* Zn₂SeS (space group P4/mmm, #123), superlattice period 3 + 3: DFT (PBEsol) cell volume per atom 17.1 Å3/atom
* AmOBr (space group P4/nmm): DFT (PBEsol) cell volume per atom 20.2 Å3/atom; vs measured: volume 20.20 Å³/atom (diffraction)
* Y5B (space group R-3m): DFT (r2SCAN) cell volume per atom 29.3 Å3/atom
* AgGa₃AsPSe₂ (space group Pmm2, #25), superlattice period 3 + 3: DFT (PBEsol) cell volume per atom 22.8 Å3/atom
* NiIr₂Si₂ (space group P3̄m1, #164): DFT (r2SCAN) cell volume per atom 13.4 Å3/atom
* KAlSb (space group C2/m, #12): DFT (r2SCAN) cell volume per atom 33.0 Å3/atom
* Zr2TaBi (space group P4/mmm): DFT (r2SCAN) cell volume per atom 21.9 Å3/atom
* LaYN2 (space group P4/mmm), 3 + 3 superlattice: DFT (r2SCAN) cell volume per atom 16.7 Å3/atom
* RuWCo₂ (space group Pmm2, #25), superlattice period 1 + 1: DFT (PBEsol) cell volume per atom 12.2 Å3/atom
* Ca2La2Zn2Al (space group R3m), 4 + 4 superlattice: DFT (r2SCAN) cell volume per atom 28.6 Å3/atom
* Y2PdAl (space group Amm2): DFT (r2SCAN) cell volume per atom 23.7 Å3/atom
* CaNiSnGe₂ (space group I4mm, #107): DFT (PBEsol) cell volume per atom 19.7 Å3/atom